Calculated properties

* rhombohedral SnSi6Ge7 (R3m), +1% [0001] uniaxial strain: PET-MAD-S 1.6 (machine-learned potential) strain energy per atom 0.888 meV atom⁻¹, uniaxial tensile stress (negative in compression) 1.297 GPa
* trigonal In2GaAlSb4 (P3m1), (11-20) biaxial strain, ε = -1.2%: SevenNet-0 (machine-learned potential) volume per atom 32.9 Å3/atom
* orthorhombic YScCoNi (Pmc21): PBE volume per atom 18.3 Å3/atom
* hexagonal Ge3Si3N8 (P-6): PBE softest optical mode frequency at q = 0 (negative if unstable) 137.0 cm⁻¹, ⟨ε∞⟩ 4.727, orientationally averaged refractive index in the long-wavelength limit 2.174, birefringence (ne − no) 0.018
* tetragonal Ta2NbCo9 (P4/mmm): PBE density of states within about 0.4 eV of the Fermi energy 1.084 states/eV per atom
* orthorhombic HfTi7Si8 (Fmmm), (100) biaxial strain, ε = +2%: r2SCAN longest Ti–neighbour distance in the first coordination sphere 2.947 Å, (100) out-of-plane strain -1.860 %
* FeCl2 (R-3m), +0.75% biaxial strain in the (0001) plane: rev-vdW-DF2 (0001) out-of-plane strain -0.492 %
* monoclinic VFeP2S6 (C2), under 4 GPa: r2SCAN net spin moment 0.10 μ_B/atom
* C (Fd-3m), +3% biaxial strain in the (001) plane: CHGNet 0.3.0+D3(BJ) (machine-learned potential) softest optical mode frequency at q = 0 (negative if unstable) 1060 cm⁻¹
* BiSb3Te6, free-standing 2D crystal: r2SCAN electron affinity (EA) 4.36 eV
* cubic Hf4Co7Ge6 (Im-3m), (001) biaxial strain, ε = -3%: PBE D_calc 11.16 g/cc, average nearest-neighbor distance 2.456 Å, shortest Ge nearest-neighbour distance 2.364 Å, longest Ge–neighbour distance in the first coordination sphere 2.566 Å, (001) out-of-plane strain 2.539 %
* C14 TaCo2, FM state: RPBE density of states within about 0.4 eV of the Fermi energy 1.429 states/eV per atom, spin polarization P close to the Fermi level -7.39 %, highest spin magnetic moment among all atomic sites 0.516 μ_B
* orthorhombic ZrTiN2 (Cmmm), (010) biaxial strain, ε = +0.5%: r2SCAN lattice parameter a 8.922 Å, b-axis lattice constant 12.48 Å, unit-cell edge length c 3.143 Å, D_calc 6.342 g/cc, average nearest-neighbor distance 2.169 Å, shortest Ti nearest-neighbour distance 2.115 Å
* trigonal Na3LiS4 (P-3m1), (0001) biaxial strain, ε = +2.4%: PBEsol strain energy per atom 5.326 meV atom⁻¹, average in-plane stress (σxx + σyy)/2 (tensile > 0) 1.772 GPa
* InGaSSe, free-standing 2D crystal, +1% in-plane biaxial strain: PBEsol (remark: doubtful) electron affinity (EA) 4.40 eV
* W3MoC4 (Imm2): PBEsol density of states within about 0.2 eV of the Fermi energy 0.163 states/eV per atom
* GeBiSbTe4, free-standing 2D crystal, +1% in-plane biaxial strain: PBE (remark: doubtful) valence band maximum below the vacuum level 4.73 eV
* orthorhombic Cr2MnPt3Ni2 (Cmmm): PBEsol (remark: not the ground state) D_calc 13.77 g/cc, average nearest-neighbor distance 2.581 Å, lattice parameter a 7.371 Å, b-axis lattice constant 7.482 Å, unit-cell edge length c 3.769 Å, avg. NN distance at the Cr site (12 neighbors) 2.641 Å
* rhombohedral LaTaO4 (R-3m): PBE volume per atom 12.6 Å3/atom [experiment: LaTaO4 (Cmc21): volume = 13.63 Å³/atom (diffraction)]
* Nb4MoN5 (R-3m), at 20 GPa: PBEsol (remark: doubtful) density of states within about 0.2 eV of the Fermi energy 0.452 states/eV per atom
* cubic EuTiO3 (Pm-3m), (001) biaxial strain, ε = +1.5%: PBEsol net spin moment 1.37 μ_B/atom [experiment: unstrained EuTiO3 (I4/mcm): saturation moment per atom = 1.386 μB (powder, in a saturating field, 1.3 K, saturation magnetisation above 1.4 T)]
* beta-Sn3N4 (P63/m): WC (remark: doubtful: it includes the strain energy of another functional's geometry) energy per atom referenced to the P31c structure -4.73 meV atom⁻¹
* B2 TiPt (Pm-3m): LDA ΔHf -0.77 eV/atom
* orthorhombic Pb4SSe3 (Pmm2): PBE0@PBE calculated energy band gap 1.84 eV